DFT results

| Compound | Symmetry | Case | Theory | Remark | Result | experiment |
|---|---|---|---|---|---|---|
| Y<sub>3</sub>Cu<sub>2</sub>Ag | P4/mmm | - | DFT-r2SCAN | - | volume 21.8 Å³ per atom | - |
| Fe<sub>2</sub>RuAl<sub>3</sub> | P4/mmm | - | DFT-PBEsol | - | net magnetic moment 0.27 μB per atom | - |
| MgNb<sub>2</sub>O<sub>6</sub> | C2/m | - | DFT-HSE06 | without LO-TO splitting | highest zone-center phonon frequency 897 cm⁻¹ | MgNb2O6 (Pbcn): highest zone-centre phonon = 906.8 cm⁻¹ (powder, doped, Raman) |
| Al<sub>2</sub>B<sub>3</sub>N<sub>4</sub>As | Imm2 | - | DFT-HSE06 | - | computed smallest direct gap 1.366 eV | - |
| ordered AlAs<sub>0.5</sub>Sb<sub>0.5</sub> | P3m1 | ε<sub>biax</sub> = -1% in the (0001) plane | LDA+SOC | - | energy relative to the unstrained cell 2.320 meV/atom; mean in-plane stress, positive in tension -1.427 GPa | - |
| Pt<sub>6</sub>Zn<sub>2</sub>N | Fm-3m | - | DFT-HSE06 | - | volume 14.3 Å³ per atom | - |
| BaGeS<sub>2</sub> | Pm | - | AM05 | - | formation energy -1.17 eV per atom | - |
| SrSe<sub>2</sub> | I4/mmm | - | DFT-PBEsol | - | formation energy -1.32 eV per atom | - |
| CsPt<sub>2</sub>Se<sub>3</sub> | R-3m | - | r2SCANh | - | computed smallest direct gap 1.750 eV | - |
| Li<sub>4</sub>OI<sub>2</sub> | I4/mmm | - | DFT-HSE06 | - | computed band gap 5.39 eV | - |
| HgBeZn2S2Se2 | P2 | - | HISS | - | computed band gap 2.58 eV | - |
| Cu<sub>3</sub>AsSe<sub>4</sub> | P-43m | at 0.5 GPa | DFT (LDA) | without LO-TO splitting | highest zone-center phonon frequency 233 cm⁻¹ | - |